Simulation summary

1. Cu₂CdSiSeSTe₂ in No. 1: DFT-LDA volume 23.2 Å^3/atom
2. PbCdSnS3 in P3m1: r2SCAN meta-GGA volume 23.8 Å^3/atom
3. VFe₃ in No. 221: DFT-LDA volume 10.4 Å^3/atom
4. SrPt5 in P6/mmm: DFT (PBEsol) volume 18.3 Å^3/atom; vs experiment: volume 18.35 Å³/atom (diffraction)
5. SnCdS₂ in No. 166: MACE-MPA-0 (machine-learned potential) volume 22.9 Å^3/atom
6. InGeTe₂ in No. 166: MACE-MPA-0 (machine-learned potential) volume 29.0 Å^3/atom
7. Pt₂Au₃ in No. 166, biaxially strained by +2% in the (0001) plane: DFT (PBEsol) volume 16.4 Å^3/atom
8. TaTi5Rh2 in P-4m2: r2SCAN meta-GGA volume 15.8 Å^3/atom
9. ordered Ba₀.₂₅Sr₀.₂₅Ca₀.₅O in No. 123: rigid-ion Morse (force field) volume 16.4 Å^3/atom
10. ordered Mg₀.₂₅Hg₀.₇₅Te in No. 215: SG4 volume 34.2 Å^3/atom
11. AgHSe in Aem2, +3% biaxial strain in the (100) plane: DFT-LDA volume 18.3 Å^3/atom
12. rock-salt gallium antimonide: r2SCAN+rVV10 volume 23.3 Å^3/atom